crystal & space group & system & functional & remark & result & experiment \\
\hline
Rb5SrK2Zn4Ge4 & P1 & closely spaced impurity pair & GGA-PBEsol & doubtful & total spin moment ms of the cell 0.135 μB; largest local spin magnetic moment μ_spin 0.004 μB & - \\
ZrPt2S2Se4 & Cm & two-dimensional crystal, 2-layer stack & optB88-vdW & doubtful & E_vac − E_CBM 4.95 eV & - \\
BaBi2B2O7 & R32 & - & PBEsol+D3(BJ) & - & V/N 14.1 A^3/atom & - \\
Fe3W & Pm-3m & - & HSE & - & near-Fermi-level density of states (DOS, window half-width ≈ 0.4 eV) 0.415 states/eV per atom; spin polarization P close to the Fermi level -25.05 %; largest local spin magnetic moment μ_spin 1.906 μB & - \\
Ca8ZnCd3Si4 & Pm-3m & - & PET-OMat-S (machine-learned potential) & - & isotropic shear modulus μ (Hill approximation) 25.89 GPa; E_VRH 63.21 GPa; highest Γ-point phonon frequency of the simulation cell 211.2 cm^-1; ΔE_mix vs. Fm-3m Ca2ZnSi and Fm-3m Ca2CdSi 0.583 meV/atom; Poisson's ratio from the Hill-averaged bulk and shear moduli 0.221; polycrystalline longitudinal elastic wave velocity vl 4.572 km/s & - \\
(110) HfZr3NbN5 surface & I4mm & thickness t = 4.5 Å & optPBE-vdW & - & near-Fermi-level density of states (DOS, window half-width ≈ 0.2 eV) 0.506 states/eV per atom & - \\
Hf3TiS4Se4 & - & sheet & sX-LDA & doubtful & valence band maximum below the vacuum level 6.37 eV & - \\
kesterite Cu2ZnSnSe4 & - & cobalt substituting for tin, 1 out of 5 & HSE & doubtful: the moment doesn't fit the electron count, so bands are partly filled on this k-mesh & calculated widest band gap in the vicinity of the Fermi level 0.654 eV; calculated E_LUMO − E_HOMO 0.000 eV; total spin moment ms of the cell 1.75 μB; largest local spin magnetic moment μ_spin 2.466 μB & undoped Cu2ZnSnSe4 (I-4): band gap = 1.0 eV \\